Calculated properties

At the rigid-ion Morse (force field) level, SrTiO3 [P63/mmc] (+2% uniaxial strain along [1-100]) shows a volume of 12.7 Å³ per atom. Experiment gives unstrained SrTiO3 (Pm-3m) a volume of 11.91 Å³/atom (diffraction).

At the PBE0@PBE level, Ga6PAs5 [P3m1] (+2.4% biaxial strain in the (10-10) plane, other dimensions held) shows a computed Eg (direct) of 1.504 eV.

According to DFT-PBE, ordered Zn0.5Cd0.5O [Cm] (+2% biaxial strain in the (010) plane) has a maximum first-shell bond length around zinc of 2.065 angstrom and a (010) out-of-plane strain of -2.258 %.

At the r2SCAN+D3(BJ) level, Ca2H2ClBr [P4mm] shows a CBM effective mass of 0.68 m₀.

According to PBE+D3(BJ), rhombohedral molybdenum disulfide (at 2 GPa) has a wavenumber of the lowest-lying optical phonon at the Brillouin zone centre (negative if imaginary) of 291.3 cm⁻¹.

According to DFT-PBE, Au3Li2Cl6 [C2/m] (remark: doubtful) has an average DOS within approximately ±0.4 eV of the Fermi level of 0.382 states/eV per atom.

At the DFT-PBE level, CuPTe2 [R3m] (at 4 GPa) shows a length of lattice vector a of 3.617 angstrom, a c-axis lattice parameter of 22.17 angstrom, a calculated density of 6.934 g cm⁻³, an average nearest-neighbour interatomic distance of 2.583 angstrom and a P-site bond length averaged over the 7 nearest neighbours of 2.654 angstrom.

According to HSE06@PBE, 8H-silicon carbide (+0.75% biaxial strain in the (0001) plane) has a computed Eg (direct) of 3.898 eV. When unstrained SiC (cubic, F-43m) is measured, the smallest direct gap is 6.0 eV (300 K).

At the PET-OMat-S (machine-learned potential) level, InAl3AsBi3 [Cm] (remark: without LO-TO splitting) shows a maximum zone-center phonon frequency (no LO-TO splitting) of 323 cm⁻¹.

At the DFT-PBEsol level, Pd3PtAl3Ge [R3] (-0.8% biaxial strain in the (0001) plane) shows a length of lattice vector a of 6.857 angstrom, a c-axis lattice parameter of 8.454 angstrom, a calculated density of 9.667 g cm⁻³, an average nearest-neighbour interatomic distance of 2.572 angstrom, a shortest Pd–X distance (X in the first shell) of 2.570 angstrom and a maximum first-shell bond length around palladium of 3.020 angstrom.

According to DFT (LDA), MgPbSn2O6 [R3] has a CBM effective mass of 0.70 m₀.

At the CHGNet 0.3.0 (machine-learned potential) level, KLiO8I2 [R-3m] (at 5 GPa) shows a volume of 14.5 Å³ per atom.

At the Stillinger-Weber (force field) level, ordered Cd0.75Hg0.25S0.75Se0.25 [P3m1] shows a shear modulus (VRH average) of 34.22 GPa, a Young's modulus (Voigt–Reuss–Hill average) of 86.08 GPa, an elastic constant C11 of 106.8 GPa, an elastic constant C12 of 36.26 GPa, an elastic constant C13 of 33.47 GPa and an elastic constant C33 of 112.8 GPa.

According to DFT-r2SCAN, rock-salt SnTe [Fm-3m] (remark: doubtful: the gap is so narrow that the bands may be crossed or inverted) has a computed bandgap of 0.13 eV. Measurements on it find a band gap of 0.18 eV (NaCl type, 300 K).

According to PBE+U, CsVO3 (cesium metavanadate) [Pbcm] has a length of lattice vector a of 5.676 angstrom, a b-axis length of 12.54 angstrom and a c-axis lattice parameter of 5.879 angstrom. When CsVO3 (Pbcm) is measured, a = 5.393, b = 12.249, c = 5.786 Å (diffraction, on the paper's own axes).

According to DFT-PBEsol, Mn2CaSb2 [P-3m1] has a volume of 24.2 Å³ per atom.

At the DFT (LDA) level, L12 InAg3 (remark: doubtful: it includes the strain energy of another functional's geometry) shows a ΔE (vs. Cm phase) of -60.86 meV per atom.

According to DFT-PBE, HfZrNb2O8 [P2/m] (+0.8% uniaxial strain along [001]) (remark: doubtful) has an average DOS within approximately ±0.4 eV of the Fermi level of 0.637 states/eV per atom.

According to DFT-PBE, Nb2HfPb3O9 [Cmmm] (+2% uniaxial strain along [010]) has a volume of 13.9 Å³ per atom.

At the TPSS level, ordered Ge0.5Si0.5O2 [P21] (-1.2% biaxial strain in the (100) plane) shows a computed Eg (direct) of 4.064 eV.

At the PBEsol0 level, ordered Ge0.375Si0.625 [Amm2] (+3% biaxial strain in the (001) plane) shows a computed Eg (direct) of 1.320 eV.

At the DFT (LDA) level, PtW [P4/nmm] shows a density of states at the Fermi energy of 0.520 states/eV per atom and a mean Fermi velocity ⟨vF⟩ of 5.859 10⁵ m/s.

According to DFT-PBEsol, ZnSnCd2O4 [Amm2] (at 4 GPa) (remark: doubtful: the gap is so narrow that the bands may be crossed or inverted) has a computed bandgap of 0.06 eV.

According to rSCAN, Sc2O2S (scandium oxysulfide) [I4/mmm] has a volume of 14.0 Å³ per atom. As measured, Sc2O2S (P63/mmc) has a volume of 13.43 Å³/atom (diffraction).